Task: estimate the SevenNet-l3i5 (machine-learned potential) result for PZT 50/50 (Pb2ZrTiO6) (Amm2).
Answer: mean atomic volume 14.5 Å^3/atom

Task: estimate the MACE-MPA-0 (machine-learned potential) result for PtAu (P-6m2).
Answer: mean atomic volume 16.8 Å^3/atom

Q: What does r²SCAN+rVV10 give for Sn4ZnS5 (I4/mmm)?
A: The mean atomic volume is 24.0 Å^3/atom.

Q: What does PET-MAD-S 1.6 (machine-learned potential) give for W2MoO9 (Cmmm)?
A: The mean atomic volume is 14.9 Å^3/atom.

Q: What does SevenNet-l3i5 (machine-learned potential) give for NbVN2 (Pmm2) (+1.6% (001) biaxial strain)?
A: The mean atomic volume is 10.2 Å^3/atom.

Q: What does PET-OMAD-S (machine-learned potential) give for In3GaAs2Sb2 (R3m)?
A: The mean atomic volume is 29.9 Å^3/atom.

Task: estimate the r²SCAN result for Sn3Ge4Si3 (Cm) (-1% (001) biaxial strain).
Answer: mean atomic volume 24.7 Å^3/atom

Q: What does PBEsol give for CdGa9 (Amm2) (under 2.5 GPa)?
A: The mean atomic volume is 17.7 Å^3/atom.

Q: What does PET-OMat-S (machine-learned potential) give for HfPtSi (Pnma)?
A: The mean atomic volume is 16.2 Å^3/atom.
In experiments on HfPtSi (Pnma), the volume is 15.91 Å³/atom (diffraction).

Task: estimate the LDA result for PbZn2Se3 (Immm).
Answer: mean atomic volume 21.6 Å^3/atom

Q: What does PET-MAD-S 1.6 (machine-learned potential) give for InF3 (R-3c) (started as R-3c)?
A: The mean atomic volume is 14.5 Å^3/atom.
Measurements on it find a volume of 15.19 Å³/atom (diffraction).

Q: What does PBE give for NbSi4C5 (I-4m2)?
A: The mean atomic volume is 11.3 Å^3/atom.